Computed values

- tetragonal InLiO (P4/mmm): PET-OMAD-S (machine-learned potential) (remark: without LO-TO splitting) highest optical phonon frequency at Γ 350 cm-1
- tetragonal strontium hafnium oxide (I4/mcm), (001) biaxial strain, ε = +1.5%: HSE06@PBE theoretical direct band gap 5.805 eV [measured: SrHfO3 (Pnma): band gap 6.1 eV (film, spectroscopic ellipsometry)]
- Pd8Ge3Si (Pmm2), at 4 GPa: WC N(E) within ~0.4 eV of EF 0.453 states/eV per atom
- monoclinic SnSi5C6 (C2): SevenNet-0 (machine-learned potential) arithmetic mean of the Voigt and Reuss shear moduli 110.4 GPa, Young's modulus (Voigt–Reuss–Hill average) 280.2 GPa, VRH Poisson's ratio 0.269, estimated Vickers hardness (empirical correlation) 16.68 GPa, longitudinal sound velocity vl (polycrystalline) 9.312 km s⁻¹, isotropic aggregate VS 5.237 km s⁻¹
- trigonal YAl5N6 (P-3m1): PBE0@PBE theoretical bandgap energy 2.1 eV
- GeCrTe3, 2D sheet, +4% in-plane biaxial strain: revPBE ionization potential (IP) 5.5 eV
- rhombohedral ordered In0.5Ga0.25Al0.25Sb (R3m): SevenNet-0+D3(BJ) (machine-learned potential) (remark: without LO-TO splitting) highest optical phonon frequency at Γ 283 cm-1
- tetragonal MnRu3 (P4/mmm): r²SCAN (remark: doubtful) cell volume per atom 13 Å^3/atom
- tetragonal lead(II) titanate: PBEsol0 theoretical bandgap energy 3.7 eV
- orthorhombic TiVP2 (Imm2), (010) biaxial strain, ε = +2.4%: DFT-LDA theoretical bandgap energy 0.0 eV
- CuAu-ordered GaAlAs2 (P-4m2), +2% biaxial strain in the (001) plane: GGA-PBEsol lowest optical phonon frequency at Γ (imaginary shown as negative) 83.64 cm-1
- Ga3PAs2 (Cm): PBE0@PBE theoretical bandgap energy 2.2 eV
- trigonal ordered Ge0.5Si0.5O2 (P321), under 3 GPa pressure: GGA-PBEsol cell volume per atom 16 Å^3/atom
- cotunnite-type titanium(IV) oxide (Pnma): r²SCAN (remark: without LO-TO splitting) highest optical phonon frequency at Γ 709 cm-1 [measured: TiO2 (rutile, P42/mnm): highest zone-centre phonon 826 cm⁻¹ (Raman-active B2g mode)]
- orthorhombic PtSi (Pnma), -2.4% biaxial strain in the (001) plane: GGA-PBE strain energy 15.45 meV atom⁻¹, ⟨σ∥⟩ (tension positive) -6.809 GPa
- γ′-AlNi3 (Pm-3m): GGA-PBEsol density ρ 7.732 g/cm3, average nearest-neighbor distance ⟨dNN⟩ 2.489 Å, cell length a 3.520 Å, avg. NN distance at the Al site (12 neighbors) 2.489 Å [measured: density 7.5 g/cm³, a = 3.561 Å (L1_2)]